1. wurtzite GeC in P6₃mc, at p = 1.5 GPa: WC average electron effective mass 0.33 mₑ
2. trigonal HfSiC₂ in P3m1: AM05 average electron effective mass 0.33 mₑ
3. trigonal Al₃AsSb₂ in P3m1, -1.5% strain applied along the [0001] axis: WC average electron effective mass 0.11 mₑ
4. cubic BaSnO₃, at p = 20 GPa: PBEsol average electron effective mass 0.23 mₑ; vs expt.: BaSnO3 (cubic perovskite, Pm-3m): electron mass = 0.36 m_e (film, 7.6e+20 carriers per cm³, degenerate n-type, raised by nonparabolicity)
5. rhombohedral GeTe, (0001) in-plane biaxial strain of -2%: GLLB-SC average electron effective mass 0.35 mₑ
6. rhombohedral LiNO₃ in R3̄c: PBE+D3 average electron effective mass 4.35 mₑ
7. SnSiO4 in I-4: r²SCAN average electron effective mass 0.59 mₑ
8. α-BeSO₄, (001) in-plane biaxial strain of +1.2%: PBEsol average electron effective mass 0.62 mₑ
9. CsSbF6 in R-3: PBEsol average electron effective mass 0.87 mₑ
10. rock-salt BaSe: optB88-vdW average electron effective mass 0.39 mₑ
11. zinc-blende ZnS in F4̄3m: PBE+D4+U average electron effective mass 0.20 mₑ; vs expt.: electron mass = 0.2 m_e (infrared cyclotron resonance in pulsed fields)
12. tetragonal GaAlSb₂ in P4̄m2, +2.4% biaxial strain parallel to (001), zero out-of-plane strain: PBEsol+D3(BJ) (remark: doubtful: the gap is so narrow that the bands may be inverted) average electron effective mass 0.11 mₑ